tetragonal BaFe2Si2(1 0 1) (space group I4/mmm), thickness t = 3.8 Å / HSE06 (remark: doubtful: it includes the strain energy of another functional's geometry) / specific surface energy: 0.46 J/m2
trigonal Pt7Cu2 (space group P-31m), Ni incorporated on the Cu sublattice, 1 in every 6 substituted / r2SCAN / unit cell dimension a: 4.740 Å / c: 6.740 Å / ⟨d⟩ from the doped site to its 12 NNs: 2.712 Å / change in cell volume per atom: -0.005 %
Sr3Al2As4 (space group C2/c), Cd substituting for Al, 1 in 8 / PET-OMat-S (machine-learned potential) / substitutional energy: 1.02 eV
monoclinic gallium(II) iodide(1 0 0) (space group C2), thickness t = 8.2 Å / HSE06 / specific surface energy: 0.02 J/m2
rhombohedral germanium (space group R-3m) / LDA / volume: 18.5 A^3/atom [observed: Ge (Fd-3m): volume 22.64 Å³/atom (298 K, diffraction)]
rutile VO2 (space group P42/mnm), Cd substituting for V, 1 in 8 / r2SCAN (remark: doubtful: the average over energy may be far from the value at the Fermi level itself, and can even change the other way) / N(E) within ~0.4 eV of EF: 0.232 states/eV per atom
triclinic Fe4As3PSe4 (space group P1) / HSE06 / volume: 15.1 A^3/atom
monoclinic thallium tetrafluoroaluminate (space group C2/c), neutral Al vacancy, 24-atom supercell, referenced to the pure elements / LDA (remark: doubtful: it includes the strain energy of another functional's geometry) / ΔEf: 12.15 eV
hexagonal Mg3Au (space group P63cm) / TM (remark: doubtful: it includes the strain energy of another functional's geometry) / formation enthalpy: -0.32 eV/atom
orthorhombic Ru2Ni (space group Cmcm) / PET-OMat-S (machine-learned potential) / volume: 12.8 A^3/atom
rhombohedral copper disulphide(11-20) (space group R-3m), thickness t = 12.7 Å / r2SCAN / specific surface energy: 0.51 J/m2
orthorhombic Ga2BAs2Sb (space group Imm2) / r²SCAN-L (remark: doubtful: it includes the strain energy of another functional's geometry) / formation enthalpy: -0.14 eV/atom
trigonal SrRh2O6(11-20) (space group P-31m), thickness t = 10.4 Å / PBEsol (remark: doubtful) / specific surface energy: 1.06 J/m2
orthorhombic lithium hydrogen sulfide (space group Ama2) / PBEsol / theoretical bandgap energy: 3.28 eV
orthorhombic Fe3CoNi12 (space group Amm2) / SevenNet-0 (machine-learned potential) / polycrystalline shear wave velocity: 2.605 km/s / ΘD (elastic): 392.5 K
Ga3AlPAs3 (space group P3m1), (11-20) surface, 4.0 Å film / PBEsol / specific surface energy: 0.58 J/m2
orthorhombic lanthanum titanium trioxide, H incorporated on the O sublattice (4-fold site), 1 in every 24 substituted / r2SCAN / unit cell dimension a: 5.613 Å / lattice parameter b: 7.840 Å / c: 5.573 Å / ⟨d⟩ from the doped site to its 2 NNs: 1.945 Å / change in cell volume per atom: -0.194 %
KNa2Sb, (110) film, about 8 Å thick, with In for the outermost Na / N12 / theoretical bandgap energy: 0.00 eV
monoclinic K2LaYO4 (space group P2/m), Rb incorporated on the K sublattice (site 2 of 2), 1 in every 8 substituted / PET-MAD-S 1.6 (machine-learned potential) / substitutional energy: 0.28 eV
orthorhombic MgScPt(0 0 1) (space group Pnma), thickness t = 8.3 Å / r²SCAN+SOC / specific surface energy: 1.33 J/m2
Zn5Se2Te3 (space group Imm2) / evGW0@r²SCAN / theoretical largest gap near EF: 2.115 eV / theoretical E_LUMO − E_HOMO: 2.115 eV
HfZrCr4 (space group F-43m), Sc substituting for Hf, 1 in 4 / rMS-RPBEl / substitutional energy: 0.79 eV
hexagonal Hf4BiAsP2 (space group P-6m2) / MACE-MPA-0 (machine-learned potential) / volume: 20.1 A^3/atom
tetragonal ScFeAl2(1 1 0) (space group P4/mmm), thickness t = 4.1 Å / r2SCAN / avg. NN distance rNN: 2.651 Å / film thickness measured between the outermost atomic centers: 2.561 Å / minimum distance between any two atoms: 2.545 Å
L21 TiCo2Al, Zr incorporated on the Ti sublattice, 1 in every 8 substituted / PBEsol+DMFT / maximum PM-phase persistent d-shell moment: 0.343 μB / max. d-shell μ_inst: 1.581 μB
rhombohedral Cu3P2O8 (space group R3), Sb incorporated on the P sublattice (site 2 of 2), 1 in every 4 substituted / r2SCAN (remark: not the ground state) / substitutional energy: 4.09 eV
orthorhombic V2Fe5Pt (space group C222) / MACE-MPA-0 (machine-learned potential) / formation enthalpy: -0.11 eV/atom
orthorhombic molybdenum hemicarbide(0 0 1) (space group Pnnm), thickness t = 10.5 Å / r2SCAN / avg. NN distance rNN: 2.073 Å / film thickness measured between the outermost atomic centers: 9.127 Å / minimum distance between any two atoms: 2.006 Å
monoclinic In3AlAs2Sb2 (space group Cm), Te incorporated on the Sb sublattice (site 3 of 4), 1 in every 8 substituted / r2SCAN (remark: doubtful) / substitutional energy: 0.03 eV
L12 Pt3Ag (space group Pm-3m), Sr incorporated on the Ag sublattice, 1 in every 8 substituted / rMS-RPBEl (remark: doubtful: it includes the strain energy of another functional's geometry) / substitutional energy: -0.07 eV
monoclinic HfSSe (space group Cm), 2D form, layer count 2 / HISS+SOC / theoretical Eg^dir: 1.787 eV
rhombohedral Ba2PtPdGa6 (space group R-3m), neutral Pd vacancy, 40 atoms per supercell / r²SCAN+SOC / N(E) within ~0.4 eV of EF: 0.309 states/eV per atom